First-principles data

Within DFT-r2SCAN, Au5Sn in R32, rhombohedral (under an applied pressure of 5 GPa) is found to have an atomic volume of 17.8 A^3/atom. Experiment gives Au5Sn (R32) at ambient pressure a volume of 17.88 Å³/atom (diffraction).

CuPb2As3 in Cc, monoclinic was studied in DFT-r2SCAN, where its atomic volume equals 27.5 A^3/atom.

BaCaSb in P4/nmm, tetragonal was studied in PET-OMat-S (machine-learned potential), where its atomic volume equals 38.0 A^3/atom.

PbS in F-43m was studied in DFT-HSE06, where its atomic volume equals 36.1 A^3/atom. Experimentally, PbS (Fm-3m) has a volume of 25.86 Å³/atom (120 K, diffraction).